DFT results

| formula | space group | theory | result | measured |
|---|---|---|---|---|
| tetragonal O₅OsTl₄ | I4 | HSE06 with spin-orbit coupling | single-axis share of the spin texture at the conduction band minimum in HSE06 99 %; CB-edge spin splitting Δc from HSE06 120 meV; Eg (HSE06+SOC) 1.25 eV; HSE06 spin splitting at the valence band maximum 108 meV; linear spin-splitting coefficient at the conduction band minimum (HSE06) 0.61 eV Å; overall weight of one spin axis in the CB-edge spin texture with the HSE06 hybrid functional 40 % | - |
| rhombohedral AsBiSSeTe | R3m | HSE06 with spin-orbit coupling | single-axis share of the spin texture at the conduction band minimum in HSE06 50 %; CB-edge spin splitting Δc from HSE06 201 meV; Eg (HSE06+SOC) 0.22 eV; HSE06 spin splitting at the valence band maximum 93 meV; linear spin-splitting coefficient at the conduction band minimum (HSE06) 3.36 eV Å; overall weight of one spin axis in the CB-edge spin texture with the HSE06 hybrid functional 50 % | - |
| Tl2ZnO2 | P3m1 | HSE06 with spin-orbit coupling | single-axis share of the spin texture at the conduction band minimum in HSE06 50 %; CB-edge spin splitting Δc from HSE06 0.000 meV; Eg (HSE06+SOC) 0.97 eV; HSE06 spin splitting at the valence band maximum 85 meV; linear spin-splitting coefficient at the conduction band minimum (HSE06) 0.07 eV Å; overall weight of one spin axis in the CB-edge spin texture with the HSE06 hybrid functional 50 % | - |
| CsPbF3 | Amm2 | HSE06 with spin-orbit coupling | single-axis share of the spin texture at the conduction band minimum in HSE06 91 %; CB-edge spin splitting Δc from HSE06 391 meV; Eg (HSE06+SOC) 3.47 eV; HSE06 VB-edge uniaxial spin fraction 54 %; HSE06 spin splitting at the valence band maximum 42 meV; HSE06 linear spin-splitting constant α_VBM 0.52 eV Å | - |
| α-BiB3O6 | C2 | HSE06 with spin-orbit coupling | single-axis share of the spin texture at the conduction band minimum in HSE06 63 %; CB-edge spin splitting Δc from HSE06 348 meV; Eg (HSE06+SOC) 4.93 eV; HSE06 spin splitting at the valence band maximum 57 meV; linear spin-splitting coefficient at the conduction band minimum (HSE06) 0.89 eV Å; overall weight of one spin axis in the CB-edge spin texture with the HSE06 hybrid functional 61 % | band gap = 4.55 eV (single crystal) |
| α-GeTe | R3m | HSE06 with spin-orbit coupling | single-axis share of the spin texture at the conduction band minimum in HSE06 87 %; CB-edge spin splitting Δc from HSE06 44 meV; Eg (HSE06+SOC) 0.61 eV; HSE06 spin splitting at the valence band maximum 190 meV; linear spin-splitting coefficient at the conduction band minimum (HSE06) 1.12 eV Å; overall weight of one spin axis in the CB-edge spin texture with the HSE06 hybrid functional 48 % | band gap = 0.6 eV (distorted rock salt) |
| rhombohedral PbHfO₃ (lead hafnium oxide) | R3c | HSE06 with spin-orbit coupling | single-axis share of the spin texture at the conduction band minimum in HSE06 78 %; CB-edge spin splitting Δc from HSE06 15 meV; Eg (HSE06+SOC) 3.71 eV; HSE06 VB-edge uniaxial spin fraction 87 %; HSE06 spin splitting at the valence band maximum 6 meV; HSE06 linear spin-splitting constant α_VBM 0.24 eV Å | PbHfO3 (perovskite, Pbam): band gap = 3.4 eV (optical measurement) |
| trigonal AsBaBiF₄Pb | P3m1 | HSE06 with spin-orbit coupling | single-axis share of the spin texture at the conduction band minimum in HSE06 50 %; CB-edge spin splitting Δc from HSE06 141 meV; Eg (HSE06+SOC) 0.92 eV; HSE06 VB-edge uniaxial spin fraction 50 %; HSE06 spin splitting at the valence band maximum 26 meV; HSE06 linear spin-splitting constant α_VBM 0.52 eV Å | - |
| rhombohedral BiF₃H₈N₂PbTe₂ | R3m | HSE06 with spin-orbit coupling | single-axis share of the spin texture at the conduction band minimum in HSE06 50 %; CB-edge spin splitting Δc from HSE06 177 meV; Eg (HSE06+SOC) 0.69 eV; HSE06 spin splitting at the valence band maximum 173 meV; linear spin-splitting coefficient at the conduction band minimum (HSE06) 2.12 eV Å; overall weight of one spin axis in the CB-edge spin texture with the HSE06 hybrid functional 50 % | - |
| rhombohedral RbPbF₃ (rubidium lead trifluoride) | R3c | HSE06 with spin-orbit coupling | single-axis share of the spin texture at the conduction band minimum in HSE06 50 %; CB-edge spin splitting Δc from HSE06 385 meV; Eg (HSE06+SOC) 4.62 eV; HSE06 VB-edge uniaxial spin fraction 50 %; HSE06 spin splitting at the valence band maximum 25 meV; HSE06 linear spin-splitting constant α_VBM 0.31 eV Å | - |
| trigonal At₃LiPb | P3m1 | HSE06 with spin-orbit coupling | single-axis share of the spin texture at the conduction band minimum in HSE06 50 %; CB-edge spin splitting Δc from HSE06 0.000 meV; Eg (HSE06+SOC) 0.69 eV; HSE06 VB-edge uniaxial spin fraction 50 %; HSE06 spin splitting at the valence band maximum 3 meV; HSE06 linear spin-splitting constant α_VBM 0.24 eV Å | - |
| Na8Pd4TeS7 | P1 | HSE06 with spin-orbit coupling | single-axis share of the spin texture at the conduction band minimum in HSE06 88 %; CB-edge spin splitting Δc from HSE06 0.000 meV; Eg (HSE06+SOC) 1.78 eV; HSE06 VB-edge uniaxial spin fraction 78 %; HSE06 spin splitting at the valence band maximum 0.000 meV; HSE06 linear spin-splitting constant α_VBM 0.08 eV Å | - |